DFT results

CdZnSe2 in P-4m2, no. 115 / MS2 / computed bandgap: 1.2 eV; vs observed: CdZnSe2 (alloy, F-43m): band gap 2.1 eV (experimental value quoted from Adachi's 2009 compilation)
SrAl2Ga2 in P-3m1 / r²SCAN / volume: 24 Å^3/atom
normal spinel magnesium aluminum oxide, -3% uniaxial strain parallel to [001] / HSE06@PBE / computed bandgap: 7.1 eV
BaHgO2 in R-3m / GW (G0W0 from PBE) / computed lowest direct bandgap: 4.454 eV
K2CaF4 in I4/mmm, no. 139 / HSE06@PBE / computed bandgap: 8.2 eV
CdSnSe2 in P-4m2, no. 115, lattice fixed to that of CdZnSe2 / WC / Fermi-surface average of v_F: 3.748 10⁵ m/s
zinc-blende ZnTe, under biaxial strain of +1.6% in the (001) plane / SevenNet-l3i5 (machine-learned potential) / strain energy: 2.262 meV per atom / mean biaxial stress (tension positive): 0.764 GPa
rock-salt lead(II) telluride in Fm-3m, no. 225, under biaxial strain of +1.5% in the (001) plane / PBEsol / volume: 34 Å^3/atom; vs observed: unstrained PbTe (Fm-3m): volume 33.73 Å³/atom (diffraction)